With AM05, we obtain for FeCo2Sn3 (Cmmm, orthorhombic) a V/N of 16.5 Å³ per atom.
Calculations on Ti2CSi (Pmmn) (at 3 GPa) with r²SCAN yield a V/N of 13.0 Å³ per atom.
Calculations on B1 hafnium nitride with DFT-LDA yield a V/N of 11.1 Å³ per atom. Experiment gives it a volume of 11.53 Å³/atom (diffraction).
With MACE-MPA-0 (machine-learned potential), we obtain for Ba3Zr2TiO9 (P4/mmm, tetragonal) (+0.5% uniaxial strain along [110]) a V/N of 14.7 Å³ per atom.
Calculations on CdHgS2 (Cm, monoclinic) (+0.5% uniaxial strain along [100]) with AM05 yield a V/N of 25.5 Å³ per atom.
Calculations on tetragonal potassium hexabromostannate with MACE-MPA-0 (machine-learned potential) yield a V/N of 36.3 Å³ per atom.
Calculations on Ti2CN (R-3m, rhombohedral) with GGA-PBE yield a V/N of 9.9 Å³ per atom.
With DFT-LDA, we obtain for SbAl2P3 (P3m1, trigonal) a V/N of 22.8 Å³ per atom.
With PET-MAD-S 1.6 (machine-learned potential), we obtain for gamma-cesium lead iodide a V/N of 46.1 Å³ per atom. In experiments on CsPbI3 (Pnma), the volume is 44.39 Å³/atom (293 K, diffraction).
Calculations on B1 rubidium chloride with GGA-PBEsol yield a V/N of 35.0 Å³ per atom. In experiments on it, the volume is 35.60 Å³/atom (diffraction).
Calculations on SbNbO4 (Cmmm, orthorhombic) (at 12 GPa) with DFT-LDA yield a V/N of 12.1 Å³ per atom. In experiments on SbNbO4 (Pna21) at ambient pressure, the volume is 13.47 Å³/atom (diffraction).
With SevenNet-0 (machine-learned potential), we obtain for CoAuSi2 (Pmn21, orthorhombic) (-3.6% uniaxial strain along [100]) (remark: doubtful: it relaxed to a cell whose proportions differ from the given one's by over 8%) a V/N of 14.1 Å³ per atom.
With r2SCAN+rVV10, we obtain for TaMoPt2Se8 (P-6m2) (-0.8% uniaxial strain along [1-100]) a V/N of 21.5 Å³ per atom.
With PET-OMat-S (machine-learned potential), we obtain for Al2PBi (R3m, rhombohedral) (+1.5% biaxial strain in the (11-20) plane) a V/N of 27.1 Å³ per atom.
With DFT-LDA, we obtain for Zn4Te3S (Cm, monoclinic) a V/N of 25.0 Å³ per atom.
Calculations on Ag2O3 (Fdd2) (+2.4% uniaxial strain along [001]) with PET-OMat-S+D3(BJ) (machine-learned potential) yield a V/N of 12.7 Å³ per atom. Experiment gives unstrained Ag2O3 (Fdd2) a volume of 12.36 Å³/atom (diffraction).